Computed values

formula	symmetry	system	observed	theory	remark	result
ScNa2SbSe2S2	P2/m	-	-	HSE06	-	electron effective mass 0.38 m₀
CaWO4	I41/a	-	-	GLLB-SC	-	theoretical bandgap energy 6.41 eV
CdLiLaAs2	P3m1	-0.75% equibiaxial strain in (0001)	-	HSE06	-	mean atomic volume 23.7 Å³/atom
Cr2Mo2C3	C2/m	-0.75% uniaxial strain parallel to [010]	-	PBEsol	-	N(E) within ~0.2 eV of E_F 0.644 states/eV per atom; strain energy per atom 0.660 meV atom⁻¹; stress along the uniaxial loading direction (positive for tension) -2.750 GPa
Au4Hf	I4/m	at the lattice parameters of TiAu4	-	HSE06	-	theoretical bandgap energy 0.00 eV
tetragonal InTe	-	-2.4% equibiaxial strain in (100)	unstrained InTe (Fm-3m): volume = 29.22 Å³/atom (diffraction)	PET-OMat-S (machine-learned potential)	-	mean atomic volume 32.8 Å³/atom
AlPbZnZr	Pmmm	-2.4% equibiaxial strain in (001)	-	HSE06	-	N(E) within ~0.2 eV of E_F 0.333 states/eV per atom; avg. Fermi velocity v_F 7.255 10⁵ m/s
Pb2Ir3Sc2	R3m	-	-	MACE-MPA-0 (machine-learned potential)	-	mean atomic volume 19.4 Å³/atom
In2Pd2AgAu	P3m1	-	-	LDA	-	theoretical bandgap energy 0.00 eV
ZnPt2	Fd-3m	-	-	r2SCAN	-	D_calc 15.09 g/cm^3; avg. NN distance r_NN 2.757 Å; a-axis lattice constant 7.375 Å; mean distance d_avg of the 16 nearest atoms from the Zn site 3.091 Å
dehydroxylated pyrophyllite (Al2Si4O11)	P-1	-	-	rev-vdW-DF2	-	electron effective mass 0.50 m₀
α-Fe2O3	-	under 10 GPa pressure	Fe2O3 (R-3c) at ambient pressure: volume = 10.09 Å³/atom (diffraction)	rigid-ion Morse (force field)	-	mean atomic volume 9.1 Å³/atom
TiGe2	I4/mmm	-	-	r2SCAN	doubtful: the cell is unstable against strain in DFT	elastic stiffness c11 98.62 GPa; elastic stiffness c12 146.7 GPa; elastic stiffness c13 85.68 GPa; elastic stiffness c33 212.4 GPa; elastic stiffness c44 95.75 GPa
SnHgAgCuTe4	I-4	-	-	r2SCAN0	-	theoretical minimum vertical band gap 0.979 eV
Au3Mn2	I4/mmm	-	-	vdW-DF-cx	doubtful: it includes the strain energy of another functional's geometry	E_form 0.01 eV atom⁻¹
NiAg9Ta2	P4/mmm	at the lattice parameters of Ta2Pt9Ni	-	r2SCAN	doubtful	magnetic moment per atom 0.32 μB per atom
CuPdCo4	P-6	+1.6% uniaxial strain parallel to [11-20]	-	optB88-vdW	-	N(E) within ~0.2 eV of E_F 0.963 states/eV per atom; spin polarization around the Fermi energy -71.87 %; maximum atom-resolved spin moment 1.686 μ_B
Cr4ZrSe8	P-3m1	-	-	SevenNet-l3i5 (machine-learned potential)	-	E_form -0.70 eV atom⁻¹
Au7Ta5	C2/m	-	-	r2SCAN	-	mean distance d_avg of the 12 nearest atoms from the Ta site 2.901 Å
B7P2AsSb4	R3m	-	-	PBEsol	-	mean atomic volume 15.5 Å³/atom
PdLi2Br6	R-3	-	-	LDA	-	mean atomic volume 22.6 Å³/atom
ZnBeSeTe	Pmm2	-	-	HSE06	-	theoretical bandgap energy 2.34 eV
Ca4Ag3Ge	R-3m	at 4.5 GPa	-	r2SCAN	-	a-axis lattice constant 5.016 Å; c-axis length 24.88 Å; D_calc 5.113 g/cm^3; avg. NN distance r_NN 3.048 Å; shortest Ca–neighbor distance in the first coordination shell 3.031 Å; first-shell Ca bond distance (max.) 3.558 Å
CdPdY	P-62m	-	-	PBEsol	-	mean atomic volume 20.9 Å³/atom